Simulation summary

formula; space group; system; method; remark; result; measured
Na3As (trisodium arsenide); Fm-3m; -; r2SCAN+D3(BJ); -; computed band gap 1.00 eV; -
chalcopyrite CuInSe2; I-42d; +1.5% biaxial strain in the (001) plane, other dimensions held; PBEsol; -; "ΔE vs. the undeformed cell 4.126 meV per atom; average in-plane normal stress (+ tensile, − compressive) 1.875 GPa"; -
ordered Cd0.25Zn0.75Te; Cm; (001) biaxial strain, ε∥ = -2.25%, ε⊥ = 0; Stillinger-Weber (force field); -; "ΔE vs. the undeformed cell 11.06 meV per atom; average in-plane normal stress (+ tensile, − compressive) -2.771 GPa"; -
CsGaSeTe; Pmm2; keeping the CsScSeTe lattice; PBE; -; "mean NN distance 2.870 Å; Ga-site bond length averaged over the 4 nearest neighbours 2.681 Å"; -
Sn2HfZrO6; R3m; at a pressure of 6 GPa; rev-vdW-DF2; -; direction-averaged hole mass mh (harmonic mean) 0.798 m_e; -
spinel cobalt gallate; -; -; PBE; -; "direction-averaged hole mass mh (harmonic mean) 3.303 m_e; highest spin moment of any atom 2.538 μ_B"; -
ordered Sc0.5Al0.5N; P3m1; biaxial ε∥ = +3%, (0001) plane; PBE; -; "unit-cell parameter a 3.441 Å; c lattice constant 4.952 Å; crystal density 3.269 g/cm^3; mean NN distance 1.966 Å; shortest center-to-vertex distance in the Al coordination polyhedron 1.897 Å; distance from aluminum to the furthest atom in its first coordination sphere 2.027 Å"; -
orthorhombic nickel monogermanide; Pnma; applied [100]–[010] shear of +3%; PET-MAD-S 1.6 (machine-learned potential); -; "ΔE vs. the undeformed cell 3.989 meV per atom; shear stress τ 3.220 GPa"; -
PbCaTiZrO6; F-43m; -; TPSS; doubtful; electron effective mass m* 0.67 m_e; -
ZrW2N3; P-3m1; -; r2SCAN; -; computed band gap 0.00 eV; -
SnO2 (tin(IV) oxide); P6_222; -; PBE; -; computed band gap 1.96 eV; SnO2 (P42/mnm): band gap 3.54 eV
SnSi2; I-4m2; biaxial ε∥ = -1.6%, (110) plane; LDA; doubtful: the gap is so narrow that the bands may be crossed or inverted; computed direct band gap 0.191 eV; -
ReMoO6; P2_1/m; keeping the WMoO6 lattice; PBEsol; -; average DOS within approximately ±0.4 eV of the Fermi level 0.220 states/eV per atom; -
Lu2GaAlO6; Cm; -; HSE06@PBE; -; computed direct band gap 5.627 eV; -
cubic zirconium(IV) oxide; -; -; PBEsol; -; "min. optical phonon freq. at Γ (imag. as negative) 247.4 1/cm; ⟨ε∞⟩ 5.848; n∞ (orientational average) 2.418; signed birefringence (nε − nω) 0.000"; "electronic permittivity 4.8 (cubic), refractive index 2.18 (cubic, single crystal, at 589 nm, synthetic gem cubic zirconia); ZrO2 (phase not stated): size of the birefringence 0.07"
vanadium(IV) oxide(R); -; relaxed from the rutile structure; PBE; -; formation energy per atom -2.36 eV per atom; formation enthalpy -713 kJ/mol (tetragonal)
beta-germanium(II) telluride; -; -; r2SCAN; -; cell volume per atom 26.4 A^3/atom; volume 26.81 Å³/atom (diffraction)
WSiO4; F-43m; -; PBE; -; formation energy per atom -1.82 eV per atom; -
NaHTeO4; P21/c; -; MACE-MPA-0 (machine-learned potential); without LO-TO splitting; highest phonon wavenumber at q = 0 (without LO–TO splitting) 2894 1/cm; -
melonite (nickel ditelluride); -; -; LAK; -; average DOS within approximately ±0.2 eV of the Fermi level 0.504 states/eV per atom; -
Ga2CS; R3m; +2% strain along [0001], no Poisson relaxation; HSE06@PBE; -; computed direct band gap 2.000 eV; -
TaW2CN2; P3m1; -; LDA; doubtful: it includes the strain energy of another functional's geometry; formation energy per atom -0.71 eV per atom; -
cubic lead(II) zirconate; -; -; PBEsol; doubtful: it includes the strain energy of another functional's geometry; formation energy per atom -2.50 eV per atom; -
RuPdSi4; R-3m; +0.5% biaxial strain in the (0001) plane; PBE; -; "unit-cell parameter a 3.913 Å; c lattice constant 42.74 Å; crystal density 5.625 g/cm^3; mean NN distance 2.450 Å; shortest center-to-vertex distance in the Si coordination polyhedron 2.400 Å; distance from silicon to the furthest atom in its first coordination sphere 2.705 Å"; -